Within PET-MAD-S 1.6 (machine-learned potential), RuSi2 in Fm-3m (remark: doubtful: the cell is unstable against strain in DFT) is found to have an elastic stiffness constant C11 of 137.1 GPa, an elastic stiffness constant C12 of 142.2 GPa and an elastic stiffness constant C44 of -32.79 GPa. Within PET-MAD-S 1.6 (machine-learned potential), Lu6AuHg in Pm-3, No. 200 is found to have an elastic stiffness constant C11 of 135.9 GPa, an elastic stiffness constant C12 of 50.41 GPa and an elastic stiffness constant C44 of -46.45 GPa. Within PET-MAD-S 1.6 (machine-learned potential), CsRbCuInCl6 in F-43m, No. 216 is found to have an elastic stiffness constant C11 of 34.11 GPa, an elastic stiffness constant C12 of 37.09 GPa and an elastic stiffness constant C44 of 19.68 GPa. Within GGA-PBE, fcc nickel is found to have an elastic stiffness constant C11 of 273.8 GPa, an elastic stiffness constant C12 of 155.3 GPa, an elastic stiffness constant C44 of 130.0 GPa, an isotropic Poisson ratio (VRH) of 0.291, a v_L (polycrystal) of 6.030 km/s and an isotropic aggregate V_S of 3.276 km/s. When it is measured, the C11 is 250 GPa (single crystal, 298 K, demagnetised), the C12 is 154.8 GPa (single crystal, 4 K, 10 MHz pulse-echo), the C44 is 125 GPa (single crystal, 300 K), the Poisson's ratio is 0.306 (isotropic, unmagnetised), the longitudinal speed of sound is 6.04 km/s (polycrystal, 295 K) and the transverse speed of sound is 3 km/s (isotropic). Within GGA-PBEsol, titanium (Ti) in Im-3m, No. 229 (remark: doubtful: the cell is unstable against strain in DFT) is found to have an elastic stiffness constant C11 of 102.2 GPa, an elastic stiffness constant C12 of 119.9 GPa and an elastic stiffness constant C44 of 39.51 GPa. Hf2W2AlC3 in P-3m1, No. 164 was studied in SevenNet-l3i5 (machine-learned potential), where its elastic stiffness constant C11 equals 256.9 GPa, its elastic stiffness constant C12 equals 117.0 GPa, its elastic stiffness constant C13 equals 117.8 GPa, its elastic stiffness constant C33 equals 210.7 GPa and its elastic stiffness constant C44 equals -6.22 GPa. Fe4SbP in P4mm was studied in SevenNet-0 (machine-learned potential), where its elastic stiffness constant C11 equals 149.0 GPa, its elastic stiffness constant C12 equals 106.3 GPa, its elastic stiffness constant C13 equals 92.96 GPa, its elastic stiffness constant C33 equals 166.3 GPa, its elastic stiffness constant C44 equals -253.8 GPa and its highest zone-center phonon frequency of the computed cell equals 389.8 cm⁻¹. HgPbSeTe in R3m, No. 160 was studied in PET-MAD-S 1.6 (machine-learned potential), where its elastic stiffness constant C11 equals 39.44 GPa, its elastic stiffness constant C12 equals 31.62 GPa, its elastic stiffness constant C13 equals 28.13 GPa, its elastic stiffness constant C33 equals 38.73 GPa and its elastic stiffness constant C44 equals -3.59 GPa. MnFePtNi in P4mm, No. 99 was studied in MACE-MPA-0 (machine-learned potential) (remark: not the ground state), where its elastic stiffness constant C11 equals 152.1 GPa, its elastic stiffness constant C12 equals 211.1 GPa, its elastic stiffness constant C13 equals 157.5 GPa, its elastic stiffness constant C33 equals 190.4 GPa and its elastic stiffness constant C44 equals 95.75 GPa. Within MACE-MPA-0 (machine-learned potential), copper gallium oxide (CuGaO2) in P4/mmm, No. 123 is found to have an elastic stiffness constant C11 of 151.1 GPa, an elastic stiffness constant C12 of 77.52 GPa, an elastic stiffness constant C13 of 151.1 GPa, an elastic stiffness constant C33 of 292.0 GPa and an elastic stiffness constant C44 of 56.39 GPa. InBP2 in P-6m2, No. 187 was studied in LDA (remark: doubtful: the cell is unstable against strain in DFT), where its elastic stiffness constant C11 equals 139.1 GPa, its elastic stiffness constant C12 equals 138.6 GPa, its elastic stiffness constant C13 equals 15.89 GPa, its elastic stiffness constant C33 equals 17.23 GPa and its elastic stiffness constant C44 equals 4.95 GPa. Within PET-OMat-S (machine-learned potential), HfSiN2 in P-6m2, No. 187 is found to have an elastic stiffness constant C11 of 162.4 GPa, an elastic stiffness constant C12 of 213.3 GPa, an elastic stiffness constant C13 of 97.17 GPa, an elastic stiffness constant C33 of 497.6 GPa and an elastic stiffness constant C44 of -723.2 GPa.